Calculated properties

Task: estimate the r²SCAN result for monoclinic Al6C3TeS2 (space group No. 5).
Answer: formation energy -0.5 eV atom⁻¹

Q: What does optB86b-vdW give for cubic Mn3Ir (space group No. 221)?
A: The formation energy is -0.1 eV atom⁻¹.

Q: What does HISS give for Li2HgI4 (space group I-42m) (at 0.5 GPa)?
A: The calculated direct gap E_g,dir is 3.408 eV.

Task: estimate the MACE-MPA-0 (machine-learned potential) result for Sc2InGaO6 (space group P-3m1) (-1% uniaxial strain along [0001]) (remark: without LO-TO splitting).
Answer: maximum zone-center phonon frequency (no LO-TO splitting) 584 1/cm

Q: What does r²SCAN give for tetragonal Sc4Nb3VSi4 (space group No. 121)?
A: The formation energy is -0.7 eV atom⁻¹.

Q: What does r²SCAN give for orthorhombic Ga4S4TeSe (space group No. 44)?
A: The electron band mass is 0.45 mₑ.

Task: estimate the r²SCAN result for monoclinic Pt2CuAl5 (space group No. 6).
Answer: electron-phonon resistivity at 300 K 19 μΩ·cm

Task: estimate the LDA result for GaAl2B2N5 (space group Imm2) (remark: doubtful: it includes the strain energy of another functional's geometry).
Answer: formation energy -1.2 eV atom⁻¹

Task: estimate the r²SCAN result for rhombohedral Zr4Pt3NiGe4 (space group No. 160) (remark: without LO-TO splitting).
Answer: maximum zone-center phonon frequency (no LO-TO splitting) 262 1/cm

Task: estimate the vdW-DF3-opt1 result for trigonal ordered Si0.5Ge0.25Sn0.25 (space group No. 156).
Answer: mean density of states in a window of roughly ±0.2 eV centred on E_F 0.040 states/eV per atom

Task: estimate the r²SCAN+D4 result for rhombohedral CdSbSe3 (space group No. 148) (remark: doubtful: it includes the strain energy of another functional's geometry).
Answer: formation energy -0.3 eV atom⁻¹

Task: estimate the Hartree-Fock result for CsK3Au2Bi2 (space group Pm).
Answer: bulk modulus 13 GPa

Task: estimate the HSE06 result for Ru3Ga (space group Fm-3m).
Answer: mean density of states in a window of roughly ±0.2 eV centred on E_F 0.537 states/eV per atom, spin polarization near E_F 80.32 %, elastic stiffness constant C11 106.7 GPa, elastic stiffness constant C12 328.6 GPa, elastic stiffness constant C44 156.8 GPa and largest on-site spin moment 2.029 Bohr magnetons

Q: What does PET-MAD-S 1.6 (machine-learned potential) give for trigonal LaAgZnAs2 (space group No. 156)?
A: The atomic volume is 23 Å³/atom.

Q: What does HSE06 give for orthorhombic magnesium silicon nitride (+1.6% biaxial strain parallel to (001))?
A: The calculated bandgap energy is 5.3 eV.
Experimentally, unstrained MgSiN2 (wurtzite-type superstructure, orthorhombic, Pna21) has a band gap of 5.6 eV (powder, X-ray absorption and emission spectroscopy).

Task: estimate the PET-OMat-S (machine-learned potential) result for trigonal TaTiSn2C4 (space group No. 156).
Answer: formation energy 0.4 eV atom⁻¹

Q: What does PBEsol give for tetragonal InGa3P2Sb2 (space group No. 115)?
A: The polycrystalline shear modulus in the Voigt-Reuss-Hill approximation is 34.23 GPa, the isotropic Young's modulus in the Voigt–Reuss–Hill (VRH) scheme is 86.49 GPa, the elastic stiffness constant C11 is 112.0 GPa, the elastic stiffness constant C12 is 26.54 GPa, the elastic stiffness constant C13 is 44.74 GPa and the elastic stiffness constant C33 is 92.67 GPa.

Q: What does r²SCAN give for cubic Zr3SnO (space group No. 221)?
A: The mean density of states in a window of roughly ±0.2 eV centred on E_F is 1.349 states/eV per atom.

Task: estimate the r²SCAN result for LiAlSiO4 (space group I-4) (remark: doubtful).
Answer: harmonic mean of the directional hole effective masses 5.636 mₑ

Q: What does PBEsol give for orthorhombic SnGe2SiO8 (space group No. 71)?
A: The harmonic mean of the directional hole effective masses is 1.326 mₑ, the polycrystalline shear modulus in the Voigt-Reuss-Hill approximation is 116.8 GPa, the isotropic Young's modulus in the Voigt–Reuss–Hill (VRH) scheme is 298.1 GPa, the Poisson's ratio (Voigt–Reuss–Hill average) is 0.276 and the polycrystalline longitudinal elastic wave velocity v_l is 7.950 km s⁻¹.

Q: What does r²SCAN give for orthorhombic TaNiAl (space group No. 74)?
A: The lowest zone-center optical phonon frequency (negative if imaginary) is 83.89 1/cm.

Q: What does r²SCAN50 give for BiCrF6 (space group R-3)?
A: The largest on-site spin moment is 2.614 Bohr magnetons.

Q: What does optB88-vdW give for TaCoIr2 (space group I-4m2) (remark: doubtful: it includes the strain energy of another functional's geometry)?
A: The formation energy is -0.4 eV atom⁻¹.

Task: estimate the r²SCAN+D3(BJ) result for monoclinic TiZrSnS6 (space group No. 8) (-0.8% biaxial strain parallel to (001)).
Answer: unit-cell parameter a 13.08 angstrom, unit-cell edge length b 3.553 angstrom, c-axis length 8.696 angstrom, ρ 3.834 g/cc, mean nearest-neighbour (NN) spacing 2.468 angstrom and min. Sn–1NN distance 2.519 angstrom

Task: estimate the optB86b-vdW+SOC result for tetragonal Mn2PtGe (space group No. 123) (uniaxial strain ε = -1.2% along [100]).
Answer: calculated bandgap energy 0.0 eV

Q: What does PBEsol give for orthorhombic SrZn2GaGe (space group No. 44)?
A: The atomic volume is 20 Å³/atom.

Task: estimate the HSE06 result for rhombohedral Ta2RuAl3 (space group No. 166).
Answer: formation energy -0.5 eV atom⁻¹

Task: estimate the r²SCAN result for Ir2AlGa (space group Fm-3m).
Answer: atomic volume 14 Å³/atom

Q: What does r²SCAN give for trigonal TiSi3C4 (space group No. 156)?
A: The unit-cell parameter a is 3.126 angstrom, the c-axis length is 10.40 angstrom, the ρ is 3.398 g/cc, the mean nearest-neighbour (NN) spacing is 1.906 angstrom, the min. C–1NN distance is 1.879 angstrom and the maximum distance from C to its first-shell neighbors is 2.077 angstrom.

Task: estimate the PET-OMat-S (machine-learned potential) result for tetragonal RuRhPt2Al4 (space group No. 99).
Answer: bulk modulus 189 GPa

Task: estimate the HSE06 result for tetragonal MgCdHg2Se4 (space group No. 121) (uniaxial strain ε = +0.8% along [100]).
Answer: lowest zone-center optical phonon frequency (negative if imaginary) 26.36 1/cm

Q: What does HISS give for Cu2ZnGeTe4 (space group I-42m) (+0.75% uniaxial strain along [100])?
A: The calculated direct gap E_g,dir is 0.915 eV, the strain energy E_s is 0.229 meV atom⁻¹ and the stress along the uniaxial loading direction (positive for tension) is 0.366 GPa.